LaPt2Si (Cmcm): calculated and measured properties

Debye temperature: expt.: 225 K (polycrystal, calorimetric, low-temperature specific heat) | calculated: r2SCAN 201 K